Calculated properties

Task: estimate the PBEsol result for CuMoRu2 in No. 139.
Answer: volume 13.4 Å³/atom

Task: estimate the r²SCAN result for ordered Cs1.5Rb0.5AuP in No. 6 ((001) biaxial strain, ε = -1.5%).
Answer: volume 34.0 Å³/atom

Task: estimate the r²SCAN result for In3Nb in No. 139.
Answer: volume 20.8 Å³/atom

As measured, unstrained BiSBr (Pnma) has a volume of 26.00 Å³/atom (diffraction).
Q: What does rVV10 give for bismuth sulfobromide in No. 11 ((100) biaxial strain, ε = -1.6%)?
A: The volume is 30.5 Å³/atom.

Task: estimate the SevenNet-0 (machine-learned potential) result for Al3BAs4 in Pmm2.
Answer: volume 20.9 Å³/atom

In experiments on CaO (Fm-3m), the volume is 13.94 Å³/atom (298 K, diffraction).
Q: What does r²SCAN give for quicklime?
A: The volume is 13.9 Å³/atom.

Measurements on Ba2MnTeO6 (Fm-3m) find a volume of 13.84 Å³/atom (100 K, diffraction).
Q: What does PBE0 give for Ba2MnTeO6 in Fm-3m (remark: not the ground state)?
A: The volume is 13.9 Å³/atom.

Q: What does mBEEF give for ordered Cd0.75Zn0.25Se in No. 160?
A: The volume is 27.7 Å³/atom.

Task: estimate the LDA result for Ag2InSc3 in No. 123.
Answer: volume 19.4 Å³/atom

Task: estimate the PBEsol+SOC result for Sr2PoS in P4/mmm.
Answer: volume 33.1 Å³/atom

Q: What does MACE-MPA-0 (machine-learned potential) give for MgZnCd5O7 in Cm?
A: The volume is 15.5 Å³/atom.

Q: What does r²SCAN give for Mg2OS in No. 122?
A: The volume is 16.4 Å³/atom.

Q: What does r2SCAN+D3(BJ)-ATM give for BrClH2O2Rb4 in No. 6?
A: The volume is 24.8 Å³/atom.

Q: What does MACE-MPA-0+D3(BJ) (machine-learned potential) give for SiBr2Cl in C2/m (at 0.5 GPa)?
A: The volume is 32.3 Å³/atom.

Q: What does r²SCAN give for scandium(III) sulfide in No. 148 (at 0.5 GPa)?
A: The volume is 21.6 Å³/atom.

Q: What does TM give for aluminum monoxycarbide in No. 115 ((001) biaxial strain, ε = -1%)?
A: The volume is 11.0 Å³/atom.

Q: What does PET-OMat-S (machine-learned potential) give for Cl6Rb2S in No. 225 (+0.5% uniaxial strain parallel to [111])?
A: The volume is 29.6 Å³/atom.

Experiment gives SnSe (Fm-3m) a volume of 27.27 Å³/atom (diffraction).
Task: estimate the optB88-vdW result for tin monoselenide in No. 156 (remark: doubtful: it relaxed to a cell whose proportions differ from the given one's by over 8%).
Answer: volume 30.8 Å³/atom

Task: estimate the r2SCAN+rVV10 result for Ba5OSb2Te in No. 123.
Answer: volume 38.1 Å³/atom

When SbO2 (C2/c) is measured, the volume is 12.66 Å³/atom (diffraction).
Task: estimate the PET-OMat-S (machine-learned potential) result for β-diantimony tetroxide.
Answer: volume 13.4 Å³/atom

In experiments on CuAlCl4 (Pna21), the volume is 25.06 Å³/atom (293 K, diffraction).
Q: What does PET-OMat-S (machine-learned potential) give for copper(I) tetrachloroaluminate in No. 82?
A: The volume is 27.3 Å³/atom.

Task: estimate the MACE-MPA-0 (machine-learned potential) result for Br3ClPdTl2 in No. 38.
Answer: volume 37.3 Å³/atom

Q: What does HSE06 give for CsLaIn2Br6 in R3?
A: The volume is 44.6 Å³/atom.

In experiments on TlBiS2 (R-3m), the volume is 26.59 Å³/atom (295 K, diffraction).
Task: estimate the HISS result for TlBiS2 in R3m.
Answer: volume 27.4 Å³/atom

Measurements on unstrained Rh3V (Pm-3m) find a volume of 13.66 Å³/atom (diffraction).
Q: What does SCAN give for L12 Rh3V (+2.4% uniaxial strain parallel to [001])?
A: The volume is 13.3 Å³/atom.

Task: estimate the PBEsol result for CaN2Zr in No. 166 ((0001) biaxial strain, ε = -0.5%).
Answer: volume 12.9 Å³/atom

In the lab, NbN (Fm-3m) shows a volume of 10.57 Å³/atom (diffraction).
Q: What does HSE06 give for NbN in R3m?
A: The volume is 10.6 Å³/atom.

Experiment gives Cs2H4Mg (Pnma) a volume of 23.59 Å³/atom (diffraction).
Q: What does MACE-MPA-0 (machine-learned potential) give for Cs2H4Mg in No. 139?
A: The volume is 19.5 Å³/atom.

Experiment gives BaSi2 (P-3m1) a volume of 25.20 Å³/atom (diffraction).
Task: estimate the PET-OMat-S (machine-learned potential) result for trigonal barium disilicide.
Answer: volume 25.7 Å³/atom

Task: estimate the LDA result for ordered In0.5Ga0.25Al0.25Sb in No. 38.
Answer: volume 30.8 Å³/atom

Task: estimate the PBEsol result for Ga2InP3 in No. 119 (at 4 GPa).
Answer: volume 20.8 Å³/atom

In experiments on NaO3 (Imm2) at ambient pressure, the volume is 13.33 Å³/atom (diffraction).
Task: estimate the r²SCAN result for sodium ozonide in No. 4 (at 5 GPa) (remark: doubtful: the cell's symmetry or starting geometry may have kept it from a lower structure).
Answer: volume 11.2 Å³/atom